Computed values

[DFT (PBEsol)] Cd6ZnSTe6 (Cm), +0.5% biaxial strain in the (100) plane: average volume per atom = 31.9 A^3/atom
[rigid-ion Morse (force field)] ilmenite TiMgO₃, 9 GPa: average volume per atom = 10.1 A^3/atom [measured: TiMgO3 (R-3) at ambient pressure: volume 10.26 Å³/atom (diffraction)]
[GFN1-xTB (tight binding)] Ge5Si (Imm2), -1% uniaxial strain along [100]: average volume per atom = 23.8 A^3/atom
[DFT (PBEsol)] SnCd₃Se₄ (Cmmm, orthorhombic): average volume per atom = 23.3 A^3/atom
[revTPSS] TeSe₂ (P4₃2₁2, tetragonal): average volume per atom = 30.9 A^3/atom
[GFN1-xTB (tight binding)] monoclinic Ga₂O₃, +2% (001) biaxial strain: average volume per atom = 11.5 A^3/atom [measured: unstrained Ga2O3 (C2/m): volume 10.44 Å³/atom (273 K, diffraction)]
[PBE+D3] Sn3GeTe8 (P2/m): average volume per atom = 30.4 A^3/atom
[EAM (force field)] NiPdPtFe (P2/m, monoclinic), +1.5% [100] uniaxial strain: average volume per atom = 12.9 A^3/atom
[rigid-ion Morse (force field)] Zn₂MgO₃ (Cmc2₁, orthorhombic), +1% (010) biaxial strain: average volume per atom = 11.9 A^3/atom
[DFT (PBE)] ordered Zn₀.₇₅Cd₀.₂₅F₂ (Pm3̄m, cubic): average volume per atom = 11.6 A^3/atom
[r2SCAN meta-GGA] ordered In₁.₅Al₀.₅O₃ (R3, rhombohedral): average volume per atom = 11.5 A^3/atom
[RPBE] ordered Ta₀.₅Nb₀.₅C (P6̄, hexagonal), 7.5 GPa: average volume per atom = 12.0 A^3/atom